Simulation summary

| compound | symmetry | system | theory | remark | result | experiment |
|---|---|---|---|---|---|---|
| Co₃Ni₄ | I4/mmm | 2 GPa | GGA-PBEsol | - | net moment 1.03 μB per atom | - |
| WZnAl₂ | I4/mmm | - | r²SCAN | - | density of states within about 0.2 eV of the Fermi level 0.065 states/eV per atom | - |
| TiMnPd₆ | P4/mmm | - | LAK | - | density of states within about 0.2 eV of the Fermi level 0.650 states/eV per atom; spin polarisation near the Fermi level -16.80 %; largest spin moment on one atom 4.195 μB | - |
| Sr₂AgAuBi₂ | P4̄m2 | - | PET-OMat-S (machine-learned potential) | without LO-TO splitting | top optical phonon 128 cm⁻¹ | - |
| Sc₄PbAsTe₂ | P2/m | - | GGA-PBEsol | - | volume 23.6 Å³ per atom | - |
| BaAg₂SnSe₄ | I4̄2m | - | GGA-PBEsol | - | density of states within about 0.4 eV of the Fermi level 0.052 states/eV per atom | - |
| Li₂CaPbCl₆ | R3 | - | PBE0 | - | theoretical band gap 5.94 eV | - |
| GeI₃ | R3̄ | under biaxial strain of +3% in the (101̄0) plane | PBEsol+D3 | - | energy relative to the unstrained cell 5.372 meV/atom; mean in-plane stress, positive in tension 0.681 GPa | - |
| Ba₄AsI₅ | Immm | - | DFT-LDA | - | theoretical smallest direct gap 1.756 eV | - |
| Pd2AuTe6 | P-31m | -1.2% biaxial strain in the (0001) plane | r²SCAN-L | doubtful | density of states within about 0.2 eV of the Fermi level 0.531 states/eV per atom | - |
| MoTlBr₆ | Fm3̄m | - | GGA-PBEsol | - | density of states within about 0.2 eV of the Fermi level 0.905 states/eV per atom; spin polarisation near the Fermi level 99.73 %; largest spin moment on one atom 0.808 μB | - |
| niobium gallium carbide MAX phase | P6₃/mmc | +0.5% strain applied along the [0001] axis | DFT-LDA | - | theoretical band gap 0.00 eV | - |
| Ni7Sn | Fm-3m | at 1.5 GPa | SOGGA | - | density of states within about 0.2 eV of the Fermi level 1.401 states/eV per atom; spin polarisation near the Fermi level -60.83 %; largest spin moment on one atom 0.574 μB | - |
| BiTl₂FeO₆ | R3 | - | MACE-MPA-0 (machine-learned potential) | not the ground state | elastic constant C44 31.37 GPa; Poisson's ratio (Hill average) 0.370; longitudinal speed of sound in a polycrystal 4.162 km/s; transverse speed of sound in a polycrystal 1.889 km/s; elastic Debye temperature 261.3 K | - |
| ordered PtSSe₀.₅Te₀.₅ | P1 | P1 configuration, 58% heteroatomic pairs | mTASK | - | theoretical band gap 0.00 eV | - |
| KSbF4 | C2 | - | SevenNet-0 (machine-learned potential) | - | volume 19.1 Å³ per atom | KSbF4 (Pmmn): volume = 17.86 Å³/atom (diffraction) |
| NaAg₂AlCl₆ | R3 | - | GGA-PBEsol | - | energy of formation -1.16 eV per atom | - |
| BaSr2Ti3O9 | P4/mmm | +1% biaxial strain in the (100) plane, other dimensions held | r²SCAN | - | energy relative to the unstrained cell 2.906 meV/atom; mean in-plane stress, positive in tension 4.189 GPa | - |
| AgIn6Sn | P4/mmm | - | r²SCAN | - | volume 25.0 Å³ per atom | - |
| Bi₂In₂Sb₂S₉ | C2/m | - | r²SCAN+D3(BJ) | - | theoretical band gap 0.81 eV | - |
| BeZn₅S₄Te₂ | R3 | - | TASK | - | onset of strong absorption (10 per μm) 4.316 eV; reflectance at 589 nm 17.12 %; refractive index at 589 nm 2.412; extinction coefficient at 589 nm 0.000; refractive index at 193 nm 2.858; extinction coefficient at 193 nm 1.685 | - |
| Cs₂LiCrH₆ | P3̄m1 | (0001)-layered antiferromagnetic order | SOGGA | - | volume 16.1 Å³ per atom | - |
| MnPt₄Cd₃ | Pmmm | same cell size and shape as MnPt₄Zn₃ | DFT-LDA | - | density of states within about 0.2 eV of the Fermi level 0.274 states/eV per atom; spin polarisation near the Fermi level -8.08 %; largest spin moment on one atom 3.607 μB | - |
| CoTiF₆ | Fm3̄m | same cell size and shape as MnTiF₆ | GGA-PBEsol | - | bulk modulus 63 GPa | - |